compound, symmetry, system, method, remark, result, experiment
Si2GeO6, C2, -, DFT (PBEsol), -, "length of lattice vector a 8.656 angstrom; lattice constant b 4.922 angstrom; c lattice constant 5.522 angstrom; volumetric mass density 3.174 g/cc; nearest-neighbor distance averaged over all atoms 1.650 angstrom; ∠(a, c) of the conventional cell 90.65 °", -
diiron arsenide, P4/nmm, ISPIN = 1, DFT (PBEsol), -, length of lattice vector a 3.528 angstrom; c lattice constant 5.677 angstrom; volumetric mass density 8.773 g/cc; nearest-neighbor distance averaged over all atoms 2.296 angstrom, "Fe2As (Cu2Sb type, P4/nmm): a = 3.634, c = 5.985 Å"
Sn3In, Fm-3m, -, DFT (PBEsol), -, length of lattice vector a 7.498 angstrom; volumetric mass density 7.420 g/cc; nearest-neighbor distance averaged over all atoms 3.247 angstrom, -
α-NaS, P-62m, at 2 GPa, DFT (PBE), -, length of lattice vector a 7.507 angstrom; c lattice constant 5.271 angstrom; volumetric mass density 2.132 g/cc; nearest-neighbor distance averaged over all atoms 2.492 angstrom; d_min(S–first shell) 2.126 angstrom; distance from sulfur to the furthest atom in its first coordination sphere 2.148 angstrom, "NaS (α, Na2O2 type, P-62m) at ambient pressure: density 2.01 g/cm³; NaS (P-62m) at ambient pressure: a = 7.629, c = 5.394 Å (X-ray rotation and powder photographs)"
AlIn3Sb4, Pmm2, under biaxial strain of -0.75% in the (100) plane, DFT (PBEsol), -, length of lattice vector a 4.560 angstrom; lattice constant b 9.001 angstrom; c lattice constant 6.338 angstrom; volumetric mass density 5.481 g/cc; nearest-neighbor distance averaged over all atoms 2.726 angstrom; d_min(In–first shell) 2.787 angstrom, -
Pt7Gd2SiP3, I-4m2, -, PBE+U, -, length of lattice vector a 4.124 angstrom; c lattice constant 26.35 angstrom, -
BiCu2Sb, P-6m2, under biaxial strain of -2% in the (0001) plane, DFT (PBE), -, length of lattice vector a 4.224 angstrom; c lattice constant 5.283 angstrom; volumetric mass density 9.314 g/cc; nearest-neighbor distance averaged over all atoms 2.654 angstrom; d_min(Sb–first shell) 2.748 angstrom; distance from antimony to the furthest atom in its first coordination sphere 2.748 angstrom, -
Mn7NaO7F, P3m1, -, DFT (PBE), not the ground state, length of lattice vector a 3.454 angstrom; c lattice constant 21.84 angstrom; volumetric mass density 3.962 g/cc; nearest-neighbor distance averaged over all atoms 2.078 angstrom; d_min(Mn–first shell) 2.052 angstrom; distance from manganese to the furthest atom in its first coordination sphere 2.135 angstrom, -
MoW3O12, P4, under biaxial strain of -0.75% in the (001) plane, DFT (PBE), -, length of lattice vector a 5.252 angstrom; volumetric mass density 6.200 g/cc; nearest-neighbor distance averaged over all atoms 1.821 angstrom; d_min(Mo–first shell) 1.721 angstrom; distance from molybdenum to the furthest atom in its first coordination sphere 1.903 angstrom; (001) out-of-plane strain 0.363 %, -
indium(I) iodide, -, two-dimensional crystal, DFT (PBE), -, length of lattice vector a 4.941 angstrom; nearest-neighbor distance averaged over all atoms 3.239 angstrom; geometric thickness (center to center of the outermost atoms) 3.444 angstrom, -
Al5Cu2NiCo2, P4mm, under biaxial strain of +1.5% in the (001) plane, DFT (PBEsol), -, length of lattice vector a 2.898 angstrom; c lattice constant 14.46 angstrom; volumetric mass density 5.996 g/cc; nearest-neighbor distance averaged over all atoms 2.486 angstrom; d_min(Cu–first shell) 2.559 angstrom; distance from copper to the furthest atom in its first coordination sphere 2.942 angstrom, -
Ga4PAs3, Amm2, +3.6% uniaxial deformation along [100], DFT (PBE), -, length of lattice vector a 4.165 angstrom; lattice constant b 8.038 angstrom; c lattice constant 11.20 angstrom; volumetric mass density 4.736 g/cc; nearest-neighbor distance averaged over all atoms 2.447 angstrom; d_min(P–first shell) 2.411 angstrom, -